Ti₃Ni₄Ge₄ [Immm] (+1% equibiaxial strain in (001)) was studied in PET-OMat-S (machine-learned potential), where its cell volume per atom equals 14.2 Å³/atom.
NiCuAl [Imma] (P = 1.5 GPa) was studied in MACE-MPA-0 (machine-learned potential), where its cell volume per atom equals 12.6 Å³/atom.
Within PBEsol+D3(BJ), SrCu₂Se₄ [I4₁/a] is found to have a cell volume per atom of 22.8 Å³/atom.
In the lab, Cu4O3 (I41/amd) shows a volume of 12.09 Å³/atom (diffraction). Within r2SCAN, paramelaconite (Cu₄O₃) is found to have a cell volume per atom of 11.8 Å³/atom.
SrPdIn₃Ga [Cm] (-1% uniaxial deformation along [010]) was studied in r2SCAN, where its cell volume per atom equals 23.4 Å³/atom.
Within PBEsol, Rh3Ni4 [C2/m] is found to have a cell volume per atom of 11.8 Å³/atom.
Within PBEsol, Sr₄ZnCdO₆ [C2/m] is found to have a cell volume per atom of 15.4 Å³/atom.
Within rev-vdW-DF2, ZrNb3Se8 [R-3m] is found to have a cell volume per atom of 23.0 Å³/atom.
Mg₂TaPt₄Si₃ [P4̄m2] was studied in PBEsol, where its cell volume per atom equals 16.7 Å³/atom.
Within rev-vdW-DF2, GeIn₄STe₆ [P3̄m1] (-2% equibiaxial strain in (0001)) is found to have a cell volume per atom of 28.9 Å³/atom.
HfNiSi3 [P2/m] (+0.8% biaxial strain in the (100) plane) was studied in PBEsol, where its cell volume per atom equals 14.7 Å³/atom.
Within PET-OMat-S (machine-learned potential), Sb₄Al₃P₆As [R3m] is found to have a cell volume per atom of 28.5 Å³/atom.